DFT results

Pb2SSe (Pmmn), at 1.5 GPa by rVV10 (remark: without LO-TO splitting) => ω_max(Γ) 187 cm-1
SnCoPF (#123) by CHGNet 0.3.0 (machine-learned potential) (remark: without LO-TO splitting) => ω_max(Γ) 251 cm-1
W3AlC2 (#194) by PBEsol (remark: without LO-TO splitting) => ω_max(Γ) 665 cm-1
antimony sulfobromide (SbSBr) (#62), +2.25% biaxial strain in the (001) plane, other dimensions held by PBE+D3(BJ) (remark: without LO-TO splitting) => ω_max(Γ) 316 cm-1
In3PAsSb (#44) by rev-vdW-DF2 (remark: without LO-TO splitting) => ω_max(Γ) 274 cm-1
molybdenum diselenide (MoSe2), 2D sheet, +2.4% uniaxial strain in its plane, at right angles to a shortest lattice vector, other dimensions held by PET-OMat-S (machine-learned potential) (remark: without LO-TO splitting) => ω_max(Γ) 343 cm-1
L12 AuCu3 (Pm-3m) by r2SCAN (remark: without LO-TO splitting) => ω_max(Γ) 221 cm-1
niobium diselenide (NbSe2), 2D sheet, +2.4% biaxial strain in its plane by MACE-MPA-0 (machine-learned potential) (remark: without LO-TO splitting) => ω_max(Γ) 286 cm-1
delafossite CuInO2 (R-3m), +0.75% biaxial strain in the (11-20) plane by PET-OMAD-S (machine-learned potential) (remark: without LO-TO splitting) => ω_max(Γ) 638 cm-1; vs experiment: unstrained CuInO2 (3-layer polytype, R-3m): highest zone-centre phonon = 678 cm⁻¹ (powder, Raman)
SbTe2, sheet by PBE (remark: without LO-TO splitting) => ω_max(Γ) 192 cm-1
tellurium-I, +3% biaxial strain in the (0001) plane by PBE+D3(BJ) (remark: without LO-TO splitting) => ω_max(Γ) 128 cm-1; vs experiment: unstrained Te (P3121): highest zone-centre phonon = 141.2 cm⁻¹ (powder, Raman)
Ga2TeS (P-6m2), +1.5% biaxial strain in the (0001) plane, other dimensions held by PBE+D3(BJ) (remark: without LO-TO splitting) => ω_max(Γ) 297 cm-1
In4AlP2Sb3 (#160) by PET-MAD-S 1.6 (machine-learned potential) (remark: without LO-TO splitting) => ω_max(Γ) 318 cm-1
RePdAgIn (#216), at 4 GPa by PBEsol (remark: without LO-TO splitting) => ω_max(Γ) 173 cm-1
CuIn2 (#164), at 4 GPa by PBEsol (remark: without LO-TO splitting) => ω_max(Γ) 198 cm-1
CoFe (#187) by SevenNet-l3i5 (machine-learned potential) (remark: without LO-TO splitting) => ω_max(Γ) 279 cm-1